Computed values

When HfPtS₄ (P2/m) (under biaxial strain of -0.75% in the (100) plane) is calculated with PBE+D3(BJ), the unit-cell parameter a is 5.660 angstrom, the b is 3.569 angstrom, the lattice constant c is 5.839 angstrom, the theoretical density is 7.071 g/cm3, the average nearest-neighbor distance ⟨d_NN⟩ is 2.443 angstrom and the shortest Pt–X distance (X in the first shell) is 2.415 angstrom.
We ran HSE06@PBE on perovskite KZnF₃ (Pm-3m) and found that its calculated band gap is 6.36 eV.
In experiments on InP (P63mc), the band gap is 1.42 eV (nanostructure, 300 K, photoluminescence). We ran HSE06@PBE on wurtzite InP (P6₃mc) and found that its calculated smallest direct gap is 1.440 eV.
We ran PBE on Pb₂SnSe₃ (P-3m1) and found that its unit-cell parameter a is 4.360 angstrom, its lattice constant c is 10.69 angstrom, its theoretical density is 7.270 g/cm3, its average nearest-neighbor distance ⟨d_NN⟩ is 3.072 angstrom, its shortest Pb–X distance (X in the first shell) is 3.101 angstrom and its distance from lead to the furthest atom in its first coordination sphere is 3.107 angstrom.